Calculated properties

Q: What does PBEsol give for B2 Co3 Sc1 in P6/mmm?
A: The lowest optical phonon at the zone centre (negative if imaginary) is 163.3 cm⁻¹.

Q: What does Stillinger-Weber (force field) give for ordered Cd0.25Hg0.25Zn0.5S in Amm2?
A: The lowest optical phonon at the zone centre (negative if imaginary) is 63.59 cm⁻¹.

Q: What does rev-vdW-DF2 give for In1 S1 in R-3m (ε_biax = -1% in the (0001) plane)?
A: The lowest optical phonon at the zone centre (negative if imaginary) is 45.59 cm⁻¹.

Q: What does PBEsol give for SrB2C2 in I4/mcm?
A: The lowest optical phonon at the zone centre (negative if imaginary) is 143.5 cm⁻¹, the mean lattice thermal conductivity at 300 K is 31.52 W/(m K), the lattice thermal conductivity across the c axis at 300 K is 41.29 W/(m K), the lattice thermal conductivity along the c axis at 300 K is 11.97 W/(m K) and the mean lattice thermal conductivity at 300 K with a single isotope of each element is 34.43 W/(m K).

Q: What does r2SCAN give for 2H-CuAlO2?
A: The lowest optical phonon at the zone centre (negative if imaginary) is 77.18 cm⁻¹, the mean electronic relative permittivity is 5.251, the long-wavelength refractive index (mean over directions) is 2.292 and the birefringence (extraordinary less ordinary index) is -0.359.
Experimentally, CuAlO2 (R-3m) has an electronic permittivity of 5.1 (single crystal, in the basal plane, fit to refractive-index dispersion from interference fringes).

Q: What does PBEsol give for Al2 As3 Bi1 Ga2 in Fmm2?
A: The lowest optical phonon at the zone centre (negative if imaginary) is 59.55 cm⁻¹, the mean lattice thermal conductivity at 300 K is 13.48 W/(m K) and the mean lattice thermal conductivity at 300 K with a single isotope of each element is 13.57 W/(m K).

Q: What does PBEsol give for ordered BeMg0.5Hg0.5Se2 in I-4 (with the lattice vectors of Be2CdHgSe4)?
A: The lowest optical phonon at the zone centre (negative if imaginary) is 56.36 cm⁻¹, the mean electronic relative permittivity is 7.196, the long-wavelength refractive index (mean over directions) is 2.683 and the birefringence (extraordinary less ordinary index) is -0.147.

Task: estimate the SevenNet-0 (machine-learned potential) result for Ag1 Cu1 Pt2 in Pmmm.
Answer: lowest optical phonon at the zone centre (negative if imaginary) 57.87 cm⁻¹